La3YLu2O9 (P3m1, No. 156), -3% biaxial strain parallel to (10-10) by r2SCAN -> cell volume per atom 14 Å3/atom
Co2Rh2NiAg (Amm2, No. 38), with the lattice vectors of Co2Cu2NiAg by BEEF-vdW -> density of states within about 0.2 eV of the Fermi energy 1.098 states/eV per atom, spin polarization near the Fermi level -44.61 %, highest spin moment of any atom 1.790 Bohr magnetons
tellurite (tellurium dioxide), +0.8% uniaxial deformation along [001] by HSE06+D3 -> cell volume per atom 16 Å3/atom [experiment: unstrained TeO2 (Pbca): volume = 15.36 Å³/atom (diffraction)]
Ti3Ir2NiPb2Si (Amm2, No. 38), with the lattice vectors of Ti3Ir2NiGa2Si by r2SCAN -> density of states within about 0.2 eV of the Fermi energy 0.831 states/eV per atom
MgNi2Te3 (P6_322, No. 182), -0.8% biaxial strain parallel to (0001) by PBEsol+SOC -> density of states within about 0.4 eV of the Fermi energy 0.593 states/eV per atom, strain energy 0.986 meV/atom, average in-plane normal stress (+ tensile, − compressive) -0.920 GPa
scandium thiophosphate (P-1, No. 2), -1.5% biaxial strain parallel to (001) by rMS-RPBEl -> hole effective mass (harmonic mean over directions) 1.249 m0
Li7Mg5Ni4Ag2 (Cm, No. 8), +1% biaxial strain parallel to (001) by r2SCAN -> largest Ni–ligand distance in the first coordination shell 3.320 Å, out-of-plane strain normal to (001) -0.559 %
CaYCu4 (F-43m, No. 216) by PET-MAD-S 1.6 (machine-learned potential) -> longitudinal sound velocity v_l (polycrystalline) 4.048 km s⁻¹, S-wave velocity of the polycrystalline material 1.741 km s⁻¹, θ_D from elastic constants 228.4 K
C6H4ClNO (P21) by rVV10 -> lattice parameter along the a axis 7.167 Å, unit cell dimension b 3.689 Å, c lattice constant 11.51 Å, D_calc 1.583 g/cm3, average distance from each atom to its closest neighbor 1.210 Å, interaxial angle β in the conventional cell 102.7 °
titanium monoselenide (P-6m2, No. 187) by PBEsol+DMFT -> long-time d-shell moment in the paramagnet (maximum over sites) 0.082 Bohr magnetons, instantaneous d-shell moment (maximum over sites) 1.615 Bohr magnetons, quasiparticle mass enhancement 1.210
antimony telluride, free-standing 2D crystal by WC -> electron affinity (EA) 4.2 eV
AgAl2Se4 (P-42m, No. 111) by MACE-MPA-0 (machine-learned potential) (remark: without LO-TO splitting) -> maximum zone-center phonon frequency (no LO-TO splitting) 339 cm⁻¹